Calculated properties

* cubic RhCo<sub>3</sub>N [Pm-3m, no. 221]: GGA-PBEsol volume per atom 10.4 Å3/atom
* monoclinic NbSn<sub>3</sub>S<sub>2</sub>Se<sub>6</sub> [P2/m, no. 10], -0.5% uniaxial strain along [001]: r²SCAN+rVV10 volume per atom 24.9 Å3/atom
* monoclinic ordered Al<sub>0.5</sub>In<sub>0.5</sub>TaO<sub>4</sub> [Cm, no. 8]: r²SCAN volume per atom 13.1 Å3/atom
* orthorhombic CoIn<sub>2</sub> [Fddd, no. 70], at 2.5 GPa: GGA-PBEsol volume per atom 17.3 Å3/atom [measured: CoIn2 (Fddd) at ambient pressure: volume = 18.46 Å³/atom (diffraction)]
* tetragonal Ba<sub>3</sub>ZnP<sub>2</sub>O [P4/mmm, no. 123]: r²SCAN volume per atom 31.3 Å3/atom
* trigonal Ta<sub>3</sub>Co<sub>7</sub>FeAl [P3m1, no. 156]: r²SCAN volume per atom 12.8 Å3/atom
* SrGeS2 [P4/mmm]: GGA-PBEsol volume per atom 23.3 Å3/atom
* orthorhombic Ni<sub>2</sub>AgCu<sub>5</sub> [Pmm2, no. 25]: HSE06 volume per atom 12.3 Å3/atom